Computed values

formula, symmetry, system, functional, remark, volume per atom [Å³ per atom], measured
ordered ReS1.5Te0.5, Pmn21, -, rev-vdW-DF2, -, 19.6, -
ordered W0.25Mo0.75S2, P-6m2, biaxially strained by +2% in the (0001) plane, GFN1-xTB (tight binding), doubtful: it relaxed to a cell whose proportions differ from the given one's by over 8%, 18.2, -
W3MoS2Se6, Pm, +3% [010] uniaxial strain, PBE+D3(BJ), -, 19.6, -
SiO2, C2/c, -, GGA-PBEsol, -, 14.9, volume 17.22 Å³/atom (diffraction)
GdAuCu4Zn, Pnma, -, PBE+U, -, 15.7, -
ordered ZnSe0.6Te0.4, Imm2, +2% [001] uniaxial strain, GGA-PBEsol, -, 24.5, -
CoTi, R-3m, -, GGA-PBEsol, -, 13.0, -
ordered Hf0.75Ti0.25O2, Immm, -, GGA-PBEsol, -, 11.8, -
GdScFe4, F-43m, at 3 gigapascals, MACE-MPA-0 (machine-learned potential), not the ground state, 14.9, -
RuCoAl, I4mm, -, GGA-PBEsol, -, 12.5, -
BP, Fm-3m, -, GGA-PBE, -, 10.1, BP (F-43m): volume 11.77 Å³/atom (diffraction)
NaCuH2O2, C2, -, GGA-PBEsol, -, 9.1, -
LiCd3, Pm-3m, -, r²SCAN, -, 20.0, -
RbScOSe, Pmm2, -, r²SCAN, -, 26.8, -
ordered Cd0.8Hg0.2Se, P3m1, -, Stillinger-Weber (force field), -, 27.8, -
ordered NbAs0.5P0.5, Imm2, biaxially strained by +1.6% in the (001) plane, MACE-MPA-0 (machine-learned potential), -, 16.8, -
zinc-blende SiGe, F-43m, +2.4% biaxial strain in the (110) plane, PBE+rVV10L, -, 22.8, -
antifluorite Mg2Sn, -, -, r²SCAN, -, 25.6, volume 25.80 Å³/atom (diffraction)
SnPtSe4, C2/m, -2.4% biaxial strain in the (100) plane, PBE+D3(BJ), -, 22.9, -
GaAlO3, R3c, -, GGA-PBEsol, -, 9.1, -
NaLiNb2O6, R3, -, GGA-PBE, -, 11.8, -
zinc-blende ZnS, -, biaxially strained by -2% in the (111) plane, PET-OMAD-S+D3(BJ) (machine-learned potential), -, 18.2, unstrained ZnS (F-43m): volume 19.78 Å³/atom (diffraction)
Pt3Au, Pm-3m, -, MACE-MPA-0 (machine-learned potential), -, 16.1, -
BaSrF2Cl2, Imma, +0.5% uniaxial strain along [010], GGA-PBE, -, 22.3, -
CuInPI, I212121, biaxially strained by +3% in the (100) plane, DFT-LDA, -, 26.2, -
ZrTi2N3, Immm, -2% [010] uniaxial strain, GGA-PBE, -, 10.4, -
InGa2Al2As5, Cm, +1% [010] uniaxial strain, PET-OMAD-S (machine-learned potential), -, 23.9, -
SbAgF4, R-3m, -, optB88-vdW, -, 15.6, -
KH3F4, R-3c, +3% uniaxial strain along [1-100], DFT-LDA, doubtful: it relaxed to a cell whose proportions differ from the given one's by over 8%, 10.2, unstrained KH3F4 (R-3c): volume 11.86 Å³/atom (diffraction)
TaWCN, Pmm2, biaxially strained by -1% in the (001) plane, MACE-MPA-0 (machine-learned potential), -, 10.4, -
AlBN2, P-6m2, -, PBE+rVV10L, -, 12.8, -
MgCdZnO3, Cm, -, GGA-PBEsol, -, 13.2, -